{"formula": "AgScO2", "sg": "No. 141", "xc": "vdW-DF", "V/N [Å³ per atom]": 13.3}
{"formula": "ordered Sc0.75Al0.25N", "sg": "No. 65", "case": "under uniaxial strain of +2% in the [001] direction", "xc": "DFT (LDA)", "remark": "doubtful", "wavenumber of the lowest-lying optical phonon at the Brillouin zone centre (negative if imaginary) [cm^-1]": 130.0}
{"formula": "Y2Sc2InN5", "sg": "No. 160", "xc": "PET-OMat-S (machine-learned potential)", "remark": "without LO-TO splitting", "highest optical phonon frequency at Γ [cm^-1]": 586}
{"formula": "ScInAl2N4", "sg": "No. 6", "case": "(100)-plane biaxial strain: +1.5%, cell clamped out of plane", "xc": "GW (G₀W₀@PBE)", "computed VBM–CBM gap [eV]": 3.03}
{"formula": "ordered HfS0.25Se1.75", "case": "2D sheet", "xc": "DFT-r2SCAN", "ionisation energy [eV]": 5.94}
{"formula": "EuGe2", "sg": "P6/mmm", "xc": "DFT-r2SCAN", "net magnetic moment μ [μB per atom]": 2.31}
{"formula": "KNaGa2O4", "sg": "P-1", "xc": "WC", "electron effective mass m* [m₀]": 0.30}
{"formula": "hexagonal chromium disilicide", "case": "3 GPa", "xc": "optB88-vdW", "wavenumber of the lowest-lying optical phonon at the Brillouin zone centre (negative if imaginary) [cm^-1]": 210.5}
{"formula": "BaSrHgAs2", "sg": "No. 156", "case": "+4.5% strain along the [1-100] axis, no transverse cell relaxation", "xc": "DFT-PBEsol", "⟨dNN⟩ [Å]": 3.027, "minimum first-shell coordination distance d_min of Sr [Å]": 3.073, "first-shell Sr bond distance (max.) [Å]": 3.777}
{"formula": "spinel CuCr2Se4", "xc": "DFT-HSE06", "net magnetic moment μ [μB per atom]": 0.81, "experimental value": "saturation moment per atom = 0.706 μB (spinel, 4 K)"}
{"formula": "AlB7P8", "sg": "No. 25", "xc": "r2SCAN+D4", "computed minimum direct energy gap [eV]": 0.805}
{"formula": "LaZn3Si2", "sg": "No. 191", "xc": "PBE+rVV10L", "V/N [Å³ per atom]": 18.3}
{"formula": "B2NP", "sg": "No. 38", "xc": "GFN1-xTB (tight binding)", "electron effective mass m* [m₀]": 0.56}
{"formula": "L12 Ni3Fe", "sg": "No. 221", "xc": "DFT-PBE", "elastic constant C12 [GPa]": 154.2, "elastic constant C44 [GPa]": 128.7, "maximum local spin moment [μ_B]": 2.895, "Poisson's ratio (Voigt–Reuss–Hill average)": 0.290, "longitudinal wave speed cL in a polycrystal [km s⁻¹]": 6.091, "S-wave velocity of the polycrystalline material [km s⁻¹]": 3.313, "experimental value": "C12 = 148 GPa (298 K), C44 = 124 GPa (298 K), ordered moment = 2.97 μB (for Fe, neutron diffraction)"}
{"formula": "L10 NiFe", "sg": "No. 123", "xc": "EAM (force field)", "V/N [Å³ per atom]": 10.3, "experimental value": "volume = 11.49 Å³/atom (diffraction)"}
{"formula": "Co3NiSi8", "sg": "No. 65", "case": "(001) in-plane biaxial strain of +0.8%", "xc": "DFT-PBEsol", "unit-cell edge length a [Å]": 7.579, "unit cell dimension b [Å]": 10.74, "cell length c [Å]": 3.740, "D_calc [g/cm^3]": 5.020, "⟨dNN⟩ [Å]": 2.303, "minimum first-shell coordination distance d_min of Ni [Å]": 2.325}
{"formula": "Cd2HgZn2S5", "sg": "No. 8", "xc": "Stillinger-Weber (force field)", "K0 [GPa]": 73}
{"formula": "Ge2SiN4", "sg": "No. 160", "case": "(0001)-plane biaxial strain: +1.5%, cell clamped out of plane", "xc": "PBE+D3", "computed minimum direct energy gap [eV]": 1.821}
{"formula": "ordered HgSe0.4Te0.6", "sg": "No. 5", "case": "(001) in-plane biaxial strain of +3%", "xc": "DFT-PBE", "first-shell Hg bond distance (max.) [Å]": 2.915, "strain perpendicular to the (001) plane [%]": -3.486}
{"formula": "ordered Ge0.5Si2.5N4", "sg": "No. 6", "xc": "HSE06@PBE", "computed VBM–CBM gap [eV]": 5.44}
{"formula": "WMo3S3Te5", "sg": "No. 8", "xc": "optB88-vdW", "electron effective mass m* [m₀]": 0.65}
{"formula": "WNb", "sg": "No. 221", "xc": "DFT-PBE", "unit-cell edge length a [Å]": 3.239, "D_calc [g/cm^3]": 13.52, "⟨dNN⟩ [Å]": 2.805, "minimum first-shell coordination distance d_min of Nb [Å]": 2.805, "first-shell Nb bond distance (max.) [Å]": 2.805}
{"formula": "AgCuIn2", "sg": "No. 25", "xc": "DFT-r2SCAN", "formation energy from the elements [eV/atom]": 0.10}
{"formula": "RbVF6", "sg": "No. 132", "xc": "DFT-r2SCAN", "maximum local spin moment [μ_B]": 0.000}
{"formula": "Ca3Zn2CdS3Se3", "sg": "No. 157", "xc": "DFT-PBEsol", "V/N [Å³ per atom]": 27.2}
{"formula": "MgZnSi2As4", "sg": "No. 82", "case": "-3.6% strain along the [110] axis, no transverse cell relaxation", "xc": "PW91", "reciprocal of the direction-averaged inverse hole effective mass [m₀]": 0.232}
{"formula": "Sc3GaO6", "sg": "No. 146", "case": "12 GPa", "xc": "PBE0", "computed VBM–CBM gap [eV]": 7.26}
{"formula": "HfZr3O8", "sg": "C222", "xc": "MACE-MPA-0+D3(BJ) (machine-learned potential)", "V/N [Å³ per atom]": 14.6}
{"formula": "BVO4", "sg": "Cmmm", "case": "at 15 GPa", "xc": "DFT-r2SCAN", "DOS within ~0.2 eV of EF [states/eV per atom]": 0.097}
{"formula": "baddeleyite (zirconia)", "xc": "DFT-PBE", "minimum first-shell coordination distance d_min of O [Å]": 2.059, "first-shell O bond distance (max.) [Å]": 2.298}
{"formula": "Al4HfZrC5", "sg": "R3m", "xc": "DFT-r2SCAN", "unit-cell edge length a [Å]": 3.328, "cell length c [Å]": 40.88, "D_calc [g/cm^3]": 5.561, "⟨dNN⟩ [Å]": 2.082, "minimum first-shell coordination distance d_min of Zr [Å]": 2.361, "first-shell Zr bond distance (max.) [Å]": 2.377}
{"formula": "NbWMo2S8", "sg": "P3m1", "xc": "DFT-PBE", "remark": "doubtful: it includes the strain energy of another functional's geometry", "formation energy from the elements [eV/atom]": -0.89}